LDA run on K₂PtS₂ (Cmc2₁, orthorhombic) finished: volume = 23 Å³/atom [lab value: K2PtS2 (Immm): volume 23.82 Å³/atom (diffraction)]
PBEsol run on ZrTiHfN₃ (Imm2, orthorhombic), on the lattice of ZrTiNbN3 finished: mean distance to the nearest neighbour = 2.162 Å, mean distance from the Hf site to its 6 nearest neighbours = 2.194 Å
r²SCAN+D3(BJ) run on YLiSTe (R3̄m, rhombohedral) finished: lowest optical phonon at the zone centre (negative if imaginary) = 60.62 cm⁻¹, mean electronic relative permittivity = 6.173, long-wavelength refractive index (mean over directions) = 2.485, birefringence (extraordinary less ordinary index) = -0.028
r²SCAN+SOC run on HgZn4S5 (I-4), +0.8% biaxial strain in the (001) plane finished: energy relative to the unstrained cell = 0.673 meV/atom, mean in-plane stress, positive in tension = 0.649 GPa